Calculated properties

formula; symmetry; system; theory; remark; result; observed
Pd2CuAl; I4/mmm; -; MS0; -; "electronic density of states near the Fermi level (within about 0.2 eV) 0.231 states/eV per atom; average Fermi velocity 10.18 10⁵ m/s"; -
LaFeCN (100); P4/nmm; 3.6 Å film; r2SCAN meta-GGA; doubtful; electronic density of states near the Fermi level (within about 0.2 eV) 0.347 states/eV per atom; -
WPtNi2 (100); I-4m2; 3.6 Å film; GGA-PBEsol; -; electronic density of states near the Fermi level (within about 0.2 eV) 0.924 states/eV per atom; -
Ca2PdAl3 (10-10); P63/mmc; 4.8 Å film; vdW-DF3-opt2; -; electronic density of states near the Fermi level (within about 0.2 eV) 0.949 states/eV per atom; -
Ni4ZnAl3 (110); P4/mmm; 8.1 Å film; GGA-PBEsol; -; electronic density of states near the Fermi level (within about 0.2 eV) 0.541 states/eV per atom; -
AgIn8 (100); I4/mmm; 19.6 Å film; GAM; -; electronic density of states near the Fermi level (within about 0.2 eV) 0.439 states/eV per atom; -
LaCo2P2; P4/nmm; -; r2SCAN meta-GGA; -; "electronic density of states near the Fermi level (within about 0.2 eV) 0.508 states/eV per atom; spin polarisation of the electronic states near the Fermi level -4.61 %; largest local spin magnetic moment μ_spin 0.949 μ_B"; LaCo2P2 (tetragonal ThCr2Si2-type, I4/mmm): ordered moment 0.44 μB (for Co, neutron powder diffraction)
HfCu2Si2; I4/mmm; -; r2SCAN meta-GGA; -; electronic density of states near the Fermi level (within about 0.2 eV) 0.217 states/eV per atom; -
antimony phosphide; P-1; 2D sheet, 4 layers; r²SCAN+D3(BJ); -; electronic density of states near the Fermi level (within about 0.2 eV) 0.148 states/eV per atom; -
Ca4SnP; P4/mmm; (101) surface, 12.3 Å film; HISS+SOC; -; electronic density of states near the Fermi level (within about 0.2 eV) 0.461 states/eV per atom; -
Sc3C (11-20); R-3m; 9.8 Å film; r²SCAN+rVV10; -; electronic density of states near the Fermi level (within about 0.2 eV) 1.040 states/eV per atom; -
ZrPdAg; I4mm; (100) surface, 8.7 Å film; HSE06 hybrid DFT; -; electronic density of states near the Fermi level (within about 0.2 eV) 0.624 states/eV per atom; -
TiMoSi4 (110); C2/m; 10.1 Å film; rev-vdW-DF2; -; electronic density of states near the Fermi level (within about 0.2 eV) 0.482 states/eV per atom; -
Fe4Pt2Pd2Ni (100); C2/m; 21.5 Å film; HSE06 hybrid DFT; -; "electronic density of states near the Fermi level (within about 0.2 eV) 0.346 states/eV per atom; spin polarisation of the electronic states near the Fermi level -37.35 %; largest local spin magnetic moment μ_spin 3.555 μ_B"; -
NbV5W4 (110); P4/mmm; 8.6 Å film; DFT-LDA; -; electronic density of states near the Fermi level (within about 0.2 eV) 1.048 states/eV per atom; -
TaRh2Al (110); P4/mmm; 8.1 Å film; r²SCAN+SOC; -; electronic density of states near the Fermi level (within about 0.2 eV) 0.721 states/eV per atom; -